Calculated properties

At the rev-vdW-DF2 level, rhombohedral Zr₃TaC₂N₂ (R-3m, No. 166) shows a cell volume per atom of 12 Å³ per atom. According to r²SCAN, rhombohedral Mg₄HgSSe₄ (R3m, No. 160) has a cell volume per atom of 26 Å³ per atom. According to r²SCAN, LiAuSn (P63/mmc) has a cell volume per atom of 19 Å³ per atom. Measurements on it find a volume of 19.01 Å³/atom (diffraction). At the MS-PBEl level, hexagonal BaTiAs₂ (P6₃/mmc, No. 194) shows a cell volume per atom of 25 Å³ per atom. At the optB88-vdW level, trigonal HfSnSe₂Te₂ (P3m1, No. 156) shows a cell volume per atom of 30 Å³ per atom. At the DFT-LDA level, trigonal WSi₅C₆ (P3m1, No. 156) shows a cell volume per atom of 11 Å³ per atom. According to r²SCAN, orthorhombic indium tantalate (Cmmm, No. 65) has a cell volume per atom of 12 Å³ per atom. Measurements on InTaO4 (P2/c) find a volume of 11.98 Å³/atom (diffraction). At the PET-MAD-S 1.6+D3(BJ) (machine-learned potential) level, monoclinic P₂Te₃ (C2/m, No. 12) shows a cell volume per atom of 27 Å³ per atom. At the GGA-PBEsol level, cubic Cu₃AsS₄ (P-43m, No. 215) (+2.4% biaxial strain in the (001) plane) shows a cell volume per atom of 18 Å³ per atom. In the lab, unstrained Cu3AsS4 (Pmn21) shows a volume of 18.46 Å³/atom (diffraction). At the rigid-ion Morse (force field) level, Ruddlesden-Popper barium orthostannate (-1.6% biaxial strain in the (001) plane) shows a cell volume per atom of 16 Å³ per atom. Experiment gives unstrained Ba2SnO4 (I4/mmm) a volume of 16.17 Å³/atom (diffraction). According to HSE06+D3, monoclinic Sc₂Br₄ICl (Cm, No. 8) has a cell volume per atom of 33 Å³ per atom. At the GGA-PBEsol level, tetragonal TaNbMoRh (P4mm, No. 99) shows a cell volume per atom of 16 Å³ per atom. At the GGA-PBEsol level, θ-manganese mononitride (I4/mmm, No. 139) (-3% uniaxial strain along [110]) shows a cell volume per atom of 8 Å³ per atom. According to GGA-PBEsol, cubic Be₄Te₃O (P-43m, No. 215) has a cell volume per atom of 17 Å³ per atom. At the PET-MAD-S 1.6 (machine-learned potential) level, orthorhombic Ti₂Cr (Cmcm, No. 63) (+2.4% uniaxial strain along [010]) shows a cell volume per atom of 15 Å³ per atom. According to GGA-PBEsol, orthorhombic InBNP (Pmc2₁, No. 26) has a cell volume per atom of 14 Å³ per atom.